Compound  Space group  System  Theory  Remark  Result  experiment
face-centered cubic Ir  -  -  DFT (LDA)  -  stiffness matrix element C44 295.8 GPa; VRH Poisson's ratio 0.251; aggregate compressional wave velocity V_P 5.615 km s⁻¹; polycrystalline shear wave velocity 3.239 km s⁻¹; Θ_D (elastic) 446.8 K  C44 268.82 GPa (single crystal, 298 K), Poisson's ratio 0.26, longitudinal speed of sound 5.416 km/s (cubic, 0 K), transverse speed of sound 3050 m/s (fcc), Debye temperature 425 K (fcc, 0 K)
Nb₂TaC₃  Immm, no. 71  -  DFT (PBEsol)  -  electronic DOS in a window of about ±0.2 eV centered on the Fermi energy 0.336 states/eV per atom  -
ordered Ba₀.₂₅Ca₀.₇₅O  C2/m, no. 12  at the lattice parameters of SrCa₃O₄  HSE06@PBE  -  computed minimum vertical band gap 4.598 eV  -
Sc₂SeTe₂  -  sheet, +2% in-plane uniaxial strain perpendicular to the shortest lattice vector  optB88-vdW  doubtful  conduction band minimum below the vacuum level 4.4 eV  -
bcc Fe  Im-3m  started as Fmmm  MEAM (force field)  -  bulk modulus 173 GPa  bulk modulus 166.4 GPa (body-centered cubic, ultrasonic)
CuAu-ordered InCuSe₂  -  ε_biax = -1% in the (001) plane  PBEsol+D3  -  E(ε) − E(0) 0.885 meV atom⁻¹; mean in-plane stress σ_∥ (positive = tensile) -0.549 GPa  -
HfBaO₂S  P4/mmm, no. 123  -  CHGNet 0.3.0 (machine-learned potential)  -  V/N 18 A^3/atom  -
antiperovskite Co₄N  -  -  SevenNet-l3i5 (machine-learned potential)  -  aggregate compressional wave velocity V_P 5.760 km s⁻¹; polycrystalline shear wave velocity 2.408 km s⁻¹; Θ_D (elastic) 372.1 K  -